Simulation summary

[Stillinger-Weber (force field)] zincblende mercury(II) selenide, pressure: 2 GPa (remark: without LO-TO splitting): maximum zone-center phonon frequency (no LO-TO splitting) = 224 1/cm [measured: HgSe (F-43m) at ambient pressure: highest zone-centre phonon = 133 cm⁻¹ (90 K, Raman scattering)]
[SevenNet-0 (machine-learned potential)] Hf1 O8 Ta3 in P4/mmm, tetragonal (remark: without LO-TO splitting): maximum zone-center phonon frequency (no LO-TO splitting) = 567 1/cm
[SevenNet-0 (machine-learned potential)] Bi1 Fe2 O6 Ru1 in R3, rhombohedral (remark: without LO-TO splitting): maximum zone-center phonon frequency (no LO-TO splitting) = 522 1/cm
[LDA] Pb1 Se1 Te1 Zn1 in R3m, rhombohedral (remark: without LO-TO splitting): maximum zone-center phonon frequency (no LO-TO splitting) = 199 1/cm
[MACE-MPA-0 (machine-learned potential)] Ba1 Nb2 O6 Ta1 in Amm2, orthorhombic (remark: without LO-TO splitting): maximum zone-center phonon frequency (no LO-TO splitting) = 594 1/cm
[SevenNet-0 (machine-learned potential)] cubic perovskite caesium cadmium fluoride in Pm-3m, cubic, (001) in-plane biaxial strain of +2% (remark: without LO-TO splitting): maximum zone-center phonon frequency (no LO-TO splitting) = 352 1/cm
[PBE] Ga1 N3 Sc2 in P-3m1, trigonal, using the Sc2AlN3 cell parameters (remark: without LO-TO splitting): maximum zone-center phonon frequency (no LO-TO splitting) = 664 1/cm
[PBE+D3(BJ)] Cd2AsCl in P3m1, at 4.5 GPa (remark: without LO-TO splitting): maximum zone-center phonon frequency (no LO-TO splitting) = 229 1/cm
[MACE-MPA-0 (machine-learned potential)] Al1 Mo1 Nb1 in P3m1, trigonal (remark: without LO-TO splitting): maximum zone-center phonon frequency (no LO-TO splitting) = 273 1/cm
[PBE] anatase titanium(IV) oxide in I4_1/amd, tetragonal, pressure: 12 GPa (remark: without LO-TO splitting): maximum zone-center phonon frequency (no LO-TO splitting) = 645 1/cm [measured: TiO2 (anatase, I41/amd) at ambient pressure: highest zone-centre phonon = 639 cm⁻¹ (powder, Raman)]
[rev-vdW-DF2] AlN in P-6m2 (remark: without LO-TO splitting): maximum zone-center phonon frequency (no LO-TO splitting) = 847 1/cm [measured: AlN (F-43m): highest zone-centre phonon = 646 cm⁻¹ (film, infrared spectroscopic ellipsometry)]
[PBE] La1 Pd2 Sn1 in P4/mmm, tetragonal (remark: without LO-TO splitting): maximum zone-center phonon frequency (no LO-TO splitting) = 135 1/cm
[r2SCAN+rVV10] 1T-NbSe2 in P-3m1, -1.5% biaxial strain in the (0001) plane, other dimensions held (remark: without LO-TO splitting): maximum zone-center phonon frequency (no LO-TO splitting) = 317 1/cm
[SevenNet-0 (machine-learned potential)] O6 Sn1 Sr2 Zr1 in Pmm2, orthorhombic (remark: without LO-TO splitting): maximum zone-center phonon frequency (no LO-TO splitting) = 738 1/cm
[PBEsol] ZnPbS2 in Pmmn (remark: without LO-TO splitting): maximum zone-center phonon frequency (no LO-TO splitting) = 278 1/cm
[PET-OMat-S (machine-learned potential)] ordered Al0.75In0.25 in I4/mmm, tetragonal (remark: without LO-TO splitting): maximum zone-center phonon frequency (no LO-TO splitting) = 234 1/cm
[SevenNet-l3i5 (machine-learned potential)] K2LiOs2O6 in R-3 (remark: without LO-TO splitting): maximum zone-center phonon frequency (no LO-TO splitting) = 536 1/cm
[r2SCAN] CaGaGeH in P3m1, -1% biaxial strain in the (0001) plane (remark: without LO-TO splitting): maximum zone-center phonon frequency (no LO-TO splitting) = 1244 1/cm
[EAM (force field)] dhcp copper, +1.5% uniaxial deformation along [11-20], cell otherwise fixed (remark: without LO-TO splitting): maximum zone-center phonon frequency (no LO-TO splitting) = 259 1/cm
[r2SCAN] Al3 As1 N1 P1 in P3m1, trigonal, (0001) in-plane biaxial strain of -1% (remark: without LO-TO splitting): maximum zone-center phonon frequency (no LO-TO splitting) = 693 1/cm
[PBE] carbon (C), freestanding sheet, +1.6% in-plane biaxial strain (remark: without LO-TO splitting): maximum zone-center phonon frequency (no LO-TO splitting) = 1472 1/cm
[PBE+D3(BJ)] bismuth tellurium chloride (BiTeCl) in P6_3mc, hexagonal, (0001) in-plane biaxial strain of +0.8% (remark: without LO-TO splitting): maximum zone-center phonon frequency (no LO-TO splitting) = 191 1/cm
[r2SCAN] tungsten digermanide (WGe2) in I4/mmm, tetragonal (remark: without LO-TO splitting): maximum zone-center phonon frequency (no LO-TO splitting) = 274 1/cm
[PBE+D3(BJ)] Al1 As1 B1 N1 in P-6m2, hexagonal (remark: without LO-TO splitting): maximum zone-center phonon frequency (no LO-TO splitting) = 947 1/cm
[PET-OMat-S (machine-learned potential)] RbKLu2S4 in C2/m (remark: without LO-TO splitting): maximum zone-center phonon frequency (no LO-TO splitting) = 273 1/cm
[PBEsol] ditantalum pentoxide (Ta2O5) in Cmmm, orthorhombic, pressure: 7.5 GPa (remark: without LO-TO splitting): maximum zone-center phonon frequency (no LO-TO splitting) = 908 1/cm
[PBE] zinc telluride (ZnTe), pressure: 4 GPa (remark: without LO-TO splitting): maximum zone-center phonon frequency (no LO-TO splitting) = 192 1/cm [measured: ZnTe (zinc blende, F-43m) at ambient pressure: highest zone-centre phonon = 177 cm⁻¹ (single crystal, 300 K, off-resonance Raman)]
[PET-OMat-S (machine-learned potential)] Al1 Co1 Mo1 Ti1 in Pmmm, orthorhombic, (010) in-plane biaxial strain of -3% (remark: without LO-TO splitting): maximum zone-center phonon frequency (no LO-TO splitting) = 434 1/cm
[MACE-MPA-0 (machine-learned potential)] Cd1 Cs2 F6 Mo1 in Fm-3m, cubic (remark: without LO-TO splitting): maximum zone-center phonon frequency (no LO-TO splitting) = 400 1/cm
[MACE-MPA-0 (machine-learned potential)] O9 Pb3 Ti2 Zr1 in P4/mmm, tetragonal (remark: without LO-TO splitting): maximum zone-center phonon frequency (no LO-TO splitting) = 767 1/cm
[rev-vdW-DF2] BN in Fmm2, -2.4% biaxial strain in the (010) plane (remark: without LO-TO splitting): maximum zone-center phonon frequency (no LO-TO splitting) = 1479 1/cm [measured: unstrained BN (hexagonal, AA' stacking, P63/mmc): highest zone-centre phonon = 1366 cm⁻¹ (Raman spectroscopy)]
[GFN1-xTB (tight binding)] fluorite-type CoSi2 in Fm-3m (remark: without LO-TO splitting): maximum zone-center phonon frequency (no LO-TO splitting) = 337 1/cm